Computed values

We ran PET-MAD-S 1.6 (machine-learned potential) on Al4InIr5 [P4/mmm] and found that its volume is 14.2 Å³ per atom.
When Zn5HgMg2Se8 [P3m1] (+3% strain along the [11-20] axis, no transverse cell relaxation) is calculated with DD-RSH-CAM, the calculated band gap is 1.92 eV.
We ran PBEsol on MgRbH2F [P4/mmm] and found that its mean electron mass is 0.39 electron masses.
When Ni2RuIrSi2 [P4mm] is calculated with TPSS, the net moment is 0.12 μB per atom.
When Ag2RuSc3 [P4/mmm] (+2% axial strain in the [001] direction) is calculated with rev-vdW-DF2, the volume is 18.6 Å³ per atom.
When TlVF3 [Pm-3m] is calculated with HSE06, the largest spin moment on one atom is 2.458 μB.
We ran HISS+SOC on Hf3CN2 [P-3m1] and found that its calculated band gap is 0.00 eV.
We ran HSE06 on IrLaAs [I41md] (+1% equibiaxial strain in (100)) and found that its calculated band gap is 0.00 eV. In the lab, unstrained IrLaAs (I41md) shows a band gap of 0 eV (a metal, no gap).
We ran PET-OMAD-S (machine-learned potential) on stannite-type ZnCu2GeSe4 and found that its volume is 21.4 Å³ per atom. In the lab, ZnCu2GeSe4 (I-42m) shows a volume of 21.73 Å³/atom (diffraction).
We ran r2SCAN on Ga3PSb2 [Imm2] (in the unit cell of In3PSb2) and found that its mean distance to the nearest neighbour is 2.635 Å and its mean distance from the Ga site to its 4 nearest neighbours is 2.747 Å.
When PbGeTe4 [I422] is calculated with LDA+SOC, the density of states within about 0.2 eV of the Fermi level is 0.219 states/eV per atom.
When SrPd2As2 [I4/mmm] is calculated with OFR2, the volume is 19.6 Å³ per atom.
We ran rSCAN on D022 Al3Ta and found that its volume is 15.6 Å³ per atom. When it is measured, the volume is 15.75 Å³/atom (293 K, diffraction).
When AuAgPb4 [P4/mmm] is calculated with HSE06, the calculated band gap is 0.00 eV.
We ran PET-OMat-S (machine-learned potential) on InLa2SrN [P4/mmm] and found that its volume is 27.9 Å³ per atom.
We ran HSE06 on Al5Rh3Pt2 [P4/mmm] (remark: doubtful: it includes the strain energy of another functional's geometry) and found that its energy of formation is -1.23 eV per atom.